PBE+D3(BJ) run on Ga4SeS3 (P3m1), +1.2% uniaxial strain along [1-100] finished: E(ε) − E(0) = 0.862 meV per atom, uniaxial stress σ (positive in tension) = 1.133 GPa
GGA-PBEsol run on CrTaO4 (I41md), +2% biaxial strain in the (001) plane finished: magnetic moment = 0.50 μ_B/atom
r²SCAN run on WGeSi (Cm, monoclinic), ε_[010] = -4.5%, uniaxial finished: cell length a = 8.699 Å, b = 3.121 Å, c lattice constant = 12.80 Å, density ρ = 11.35 g/cc, mean nearest-neighbour distance = 2.604 Å, shortest Si nearest-neighbour distance = 2.567 Å
PET-OMat-S (machine-learned potential) run on L12 Co3Pd finished: E_form = 0.06 eV/atom
PET-OMat-S (machine-learned potential) run on Sr2NaSiI (P4mm, tetragonal), ε_[001] = -1%, uniaxial (remark: without LO-TO splitting) finished: maximum zone-center phonon frequency (no LO-TO splitting) = 264 1/cm
SCAN run on Al2CuPt (P3m1, trigonal) finished: volume per atom = 14.4 Å^3/atom
PBEsol+D3(BJ) run on zinc-blende ZnSe (F-43m) (remark: without LO-TO splitting) finished: maximum zone-center phonon frequency (no LO-TO splitting) = 227 1/cm [expt.: highest zone-centre phonon 205 cm⁻¹ (zinc blende, powder, 300 K, Raman scattering)]
r2SCAN+rVV10 run on Zr3HfN4 (P-3m1, trigonal), at 8 gigapascals finished: theoretical band-gap energy = 0.00 eV
SevenNet-0 (machine-learned potential) run on Ca2H3PO6 (P-62m, hexagonal) finished: volume per atom = 10.8 Å^3/atom
PBE+U run on MgPbTi2O6 (I4mm) finished: volume per atom = 13.8 Å^3/atom
HSE06@PBE run on Ba2Hf2N3F3 (P-4m2) finished: theoretical band-gap energy = 3.56 eV
PBE+SOC run on L10 CuAu, +0.5% (001) biaxial strain (remark: doubtful) finished: mean Fermi speed = 9.133 10⁵ m/s
GGA-PBE run on rutile-type silica finished: energy per atom referenced to the P6322 structure = 192.7 meV per atom
GW (G₀W₀@PBE) run on rutile hafnium oxide, -0.8% (001) biaxial strain finished: theoretical band-gap energy = 5.82 eV [expt.: unstrained HfO2 (phase not stated): band gap 5.8 eV (approximate)]
DFT-LDA run on Sc2Ge2Te5 (P-3m1) finished: volume per atom = 27.1 Å^3/atom
GGA-PBEsol run on TiSnMn2O6 (R3, rhombohedral) finished: largest local spin magnetic moment μ_spin = 4.903 μB
GGA-PBEsol run on VNbO5 (Cm, monoclinic), +6.75% [010]/[100] shear strain finished: theoretical direct band gap = 1.895 eV
PBE+D3 run on Al2Ga3InN6 (P3m1, trigonal) finished: CBM effective mass = 0.19 mₑ
r2SCAN+D4 run on In2GaPAs2 (Cm), +1% biaxial strain in the (001) plane finished: volume per atom = 25.6 Å^3/atom
rev-vdW-DF2 run on ZnSnSSe (P-6m2, hexagonal) finished: E_form = -0.47 eV/atom
PBE+D3(BJ) run on PtSnS2Se2 (P3m1, trigonal) finished: volume per atom = 21.8 Å^3/atom
rev-vdW-DF2 run on ReMo2TaS8 (Pmm2, orthorhombic), -0.5% (010) biaxial strain finished: density of states within about 0.4 eV of the Fermi energy = 0.422 states/eV per atom, E(ε) − E(0) = 0.865 meV per atom, average in-plane stress (tensile positive) = -1.212 GPa
GGA-PBEsol run on Mo6W (Fmmm, orthorhombic), -3% biaxial (010) strain at constant perpendicular cell length finished: mean nearest-neighbour distance = 2.631 Å, shortest W nearest-neighbour distance = 2.647 Å, longest center-to-vertex distance in the W coordination polyhedron = 2.687 Å
DFT-LDA run on TiWNb2O8 (Pm, monoclinic), +0.8% (001) biaxial strain finished: density of states within about 0.4 eV of the Fermi energy = 0.478 states/eV per atom